formula & symmetry & case & functional & remark & result & measured \\
\hline
Pt₆GeSi₂ & P-6, #174 & +3% biaxial strain parallel to (0001) & r2SCAN meta-GGA & - & out-of-plane strain normal to (0001) -4.646 % & - \\
Au2Pb & Fd-3m & +1.6% biaxial strain in the (001) plane & r2SCAN meta-GGA & doubtful: the k-mesh, or the interpolation on it, may be too coarse; without LO-TO splitting & highest optical phonon frequency at Γ 168 cm^-1 & - \\
Sc₄InN₅ & I4/m, #87 & (001) in-plane biaxial strain of +2%, no out-of-plane cell relaxation & r2SCAN meta-GGA & - & E_strained − E_unstrained 12.69 meV/atom; average in-plane stress (σxx + σyy)/2 (tensile > 0) 8.649 GPa & - \\
Y3Sc2AlN6 & P3m1 & -2% biaxial strain in the (0001) plane & DFT (PBE) & - & E_strained − E_unstrained 13.39 meV/atom; average in-plane stress (σxx + σyy)/2 (tensile > 0) -8.643 GPa & - \\
CdZnS₂ & P3m1, #156 & +2% biaxial strain parallel to (0001) & DFT (PBEsol) & - & lattice parameter a 4.016 Å; c 6.435 Å; crystal density 4.469 g/cm^3; mean NN distance 2.388 Å; distance from zinc to the closest atom in its first coordination shell 2.322 Å; maximum distance from Zn to its first-shell neighbors 2.410 Å & - \\
Sb₂S₃ (antimony trisulfide) & R-3m, #166 & -1% biaxial strain parallel to (0001) & PBE+D3 & doubtful: it includes the strain energy of another functional's geometry & E_strained − E_unstrained 5.110 meV/atom & - \\
HfTi₃Si₄ & Pm, #6 & - & DFT-LDA & - & electronic DOS in a window of about ±0.4 eV centered on the Fermi energy 0.370 states/eV per atom & - \\
2H-tungsten diselenide & - & -1.2% biaxial strain parallel to (0001) & optB88-vdW & without LO-TO splitting & highest optical phonon frequency at Γ 299 cm^-1 & unstrained WSe2 (P63/mmc): highest zone-centre phonon = 310 cm⁻¹ (resonant Raman scattering) \\
MgZn₃O₄ & P3m1, #156 & +2.4% biaxial strain parallel to (11-20) & rigid-ion Morse (force field) & - & minimum optical phonon frequency ω_min at the Γ point (imaginary modes negative) 71.73 cm^-1 & - \\
ScTlS₂ & P6₃/mmc, #194 & - & r2SCAN meta-GGA & - & low-frequency dielectric constant 27.9 & - \\
HfCrTaN3 & P3m1 & - & DFT-LDA & - & magnetization M 0.31 μB/atom & - \\
Sr2IrNiO6 & I4/m & - & PET-OMat-S (machine-learned potential) & - & cell volume per atom 12.6 Å³ per atom & - \\
Ni₂GeSi & P2₁/m, #11 & +1% biaxial strain parallel to (001) & DFT (PBEsol) & - & lattice parameter a 5.281 Å; lattice parameter b 3.404 Å; c 5.606 Å; crystal density 7.186 g/cm^3; mean NN distance 2.299 Å; distance from germanium to the closest atom in its first coordination shell 2.334 Å & - \\
Cd₈SSe₄Te₃ & P3m1, #156 & - & Stillinger-Weber (force field) & - & minimum optical phonon frequency ω_min at the Γ point (imaginary modes negative) 23.07 cm^-1 & - \\
Sn₂HfRuO₆ & P4/mmm, #123 & 8 GPa & revPBE & - & electronic DOS in a window of about ±0.2 eV centered on the Fermi energy 0.356 states/eV per atom; spin polarization P close to the Fermi level 6.45 %; maximum site-projected spin moment 0.701 μ_B & - \\
CaMg₂Sb₂ & P-3m1, #164 & - & DFT (PBEsol) & without LO-TO splitting & highest optical phonon frequency at Γ 244 cm^-1 & - \\
Mg₅Cd₃S₈ & P-4, #81 & +0.5% uniaxial strain parallel to [100] & HSE06@PBE & - & calculated min. direct gap 3.469 eV & - \\
ZrHfO4 & P4/mmm & - & DFT-LDA & doubtful & orientationally averaged effective hole mass (harmonic average) 0.701 m₀ & - \\
AgInCuSn & Pm, #6 & 1.5 GPa & DFT (PBEsol) & - & lattice parameter a 5.453 Å; lattice parameter b 4.225 Å; c 6.653 Å; crystal density 8.777 g/cm^3; mean NN distance 2.692 Å; distance from silver to the closest atom in its first coordination shell 2.661 Å & - \\
InGa₂AlO₆ & R3, #146 & -1.5% uniaxial strain parallel to [1-100] & DFT-LDA & - & c 13.56 Å; crystal density 6.370 g/cm^3; mean NN distance 1.914 Å; distance from gallium to the closest atom in its first coordination shell 1.898 Å; maximum distance from Ga to its first-shell neighbors 2.112 Å & - \\
CaTe (calcium telluride) & Fm-3m, #225 & lattice parameters set to SrTe values & HSE06 hybrid DFT & - & calculated E_gap 2.65 eV & unstrained CaTe (Fm-3m): optical gap = 4.1 eV \\
ZnGaAlO₄ & Imma, #74 & +1% biaxial strain parallel to (001) & DFT (PBEsol) & - & calculated min. direct gap 3.144 eV & - \\
ScInN₂ & R-3m, #166 & - & DFT (PBE) & - & mean high-frequency relative permittivity 8.968; minimum optical phonon frequency ω_min at the Γ point (imaginary modes negative) 124.9 cm^-1 & - \\
Al₃NPAs & P3m1, #156 & -1% biaxial strain parallel to (0001) & MACE-MPA-0 (machine-learned potential) & without LO-TO splitting & highest optical phonon frequency at Γ 654 cm^-1 & - \\
HfOS & P213 & - & HSE06@PBE & - & calculated E_gap 4.10 eV & - \\
GeScSb3S7 & P3m1 & -3% uniaxial strain along [0001], other dimensions held & rVV10 & - & mean NN distance 2.674 Å; distance from sulfur to the closest atom in its first coordination shell 2.530 Å; maximum distance from S to its first-shell neighbors 2.966 Å & - \\
MoWAl₂N₄ & P3m1, #156 & +0.75% uniaxial strain parallel to [0001] & DFT (PBEsol) & - & cell volume per atom 11.1 Å³ per atom & - \\
Fe₆Co₅Ni & Pmmm, #47 & - & DFT (PBEsol) & - & formation enthalpy 0.00 eV atom⁻¹ & - \\
Ga₃AlSb₄ & R3m, #160 & - & DFT-LDA & - & lattice parameter a 4.298 Å; c 42.11 Å; crystal density 5.348 g/cm^3; mean NN distance 2.627 Å & - \\
Ag₂InAlSe₄ & Ama2, #40 & - & MACE-MPA-0 (machine-learned potential) & - & bulk modulus K 44 GPa & - \\
beta-manganese dioxide & P4₂/mnm, #136 & -1.5% biaxial strain parallel to (001) & DFT (PBEsol) & - & electronic DOS in a window of about ±0.2 eV centered on the Fermi energy 0.243 states/eV per atom; maximum site-projected spin moment 2.416 μ_B; E_strained − E_unstrained 6.078 meV/atom; average in-plane stress (σxx + σyy)/2 (tensile > 0) -6.937 GPa & unstrained MnO2 (rutile, P42/mnm): ordered moment = 2.34 μB (for Mn, neutron scattering) \\
PtAs₂ (platinum diarsenide) & Pnnm, #58 & - & r2SCAN meta-GGA & - & electronic DOS in a window of about ±0.2 eV centered on the Fermi energy 0.088 states/eV per atom & - \\